DFT results

1. Al2PSb [P3m1], +3% biaxial strain in the (0001) plane: SCAN0 computed E_g 1.60 eV
2. Cu2GeCl6 [R-3]: DFT (r2SCAN) CBM effective mass 0.49 m_e
3. SrScGa2 [Amm2]: optB88-vdW (remark: doubtful: it includes the strain energy of another functional's geometry) formation energy per atom -0.42 eV/atom
4. Mg3RuGa3Ge2 [P-62m]: rVV10 formation energy per atom -0.15 eV/atom
5. Zr2Cu4ZnAl [P-3m1]: DFT (r2SCAN) formation energy per atom -0.32 eV/atom
6. Li2SrO2 [P-3m1]: PBEsol+D3 C33 200.2 GPa, C44 73.24 GPa, Voigt-Reuss-Hill Poisson ratio ν_VRH 0.221, polycrystalline longitudinal elastic wave velocity v_l 6.726 km s⁻¹, polycrystalline transverse sound velocity 4.025 km s⁻¹, Θ_D (elastic) 584.5 K
7. CsN2 [I4/mmm], constrained to the CsO2 lattice: hybrid DFT (HSE06) computed E_g 0.00 eV
8. Mo3Zn [Pm-3n]: r²SCAN+rVV10 computed E_g 0.00 eV
9. zircon-type scandium vanadate: MACE-MPA-0 (machine-learned potential) (remark: without LO-TO splitting) highest-frequency Γ mode without LO–TO splitting 899 cm^-1; vs measured: highest zone-centre phonon = 914.2 cm⁻¹ (powder, Raman)
10. Ba2FeO3 [Immm]: DFT (LDA) density of states N(E) averaged over approximately E_F ± 0.4 eV 0.566 states/eV per atom, spin polarisation in the vicinity of the Fermi level -74.68 %, largest single-site spin moment (m_max) 2.680 Bohr magnetons
11. Li2GeMoN4 [I-4], +1% biaxial strain in the (001) plane: DD-RSH-CAM computed E_g 3.44 eV
12. Mg3Cu2Sn [P4/mmm]: PET-OMAD-S (machine-learned potential) bulk modulus B_0 58 GPa
13. Ge2Te2SSe [Cm]: r²SCAN+D3(BJ) frequency of the highest optical mode at Γ in the computed cell 387.8 cm^-1, E_mix (ref. Ge2S3Se and Ge2Te3Se, both Cm) 12.11 meV per atom
14. Ir3In2Al [P4/mmm]: DFT-PBEsol formation energy per atom -0.34 eV/atom
15. CuScSiTe4 [I-4]: DFT (r2SCAN) volume 32.5 A^3/atom
16. Li2BaMg2Si2 [R-3m]: SOGGA formation energy per atom -0.32 eV/atom
17. Co2Sn3Pb [Fmm2], under 4 GPa: DFT-PBEsol lowest q = 0 optical phonon frequency ν_opt (minus sign if imaginary) 99.57 cm^-1
18. Pb2ZnSn3S6 [C2/m]: HSEsol computed direct band gap 0.641 eV, directional harmonic mean hole mass ⟨1/m_h*⟩⁻¹ 0.348 m_e
19. Ca2AgMg [Amm2]: hybrid DFT (HSE06) polycrystalline transverse sound velocity 1.795 km s⁻¹, Θ_D (elastic) 191.9 K
20. Co2PdAl3 [P4/mmm]: DFT-PBEsol (remark: without LO-TO splitting) highest-frequency Γ mode without LO–TO splitting 387 cm^-1
21. TiRuO3 [R-3]: DFT (r2SCAN) volume 10.4 A^3/atom
22. TiPd2 [I4/mmm], +3% uniaxial strain along [100]: DFT (r2SCAN) density of states N(E) averaged over approximately E_F ± 0.2 eV 0.519 states/eV per atom, average v_F 3.832 10⁵ m/s, longitudinal stress in uniaxial tension (+) or compression (−) -1.276 GPa
23. spinel nickel germanate: SevenNet-l3i5 (machine-learned potential) (remark: without LO-TO splitting) highest-frequency Γ mode without LO–TO splitting 705 cm^-1
24. CoAu2CuSn2 [Immm]: DFT-PBEsol (remark: not the ground state) lowest q = 0 optical phonon frequency ν_opt (minus sign if imaginary) 53.60 cm^-1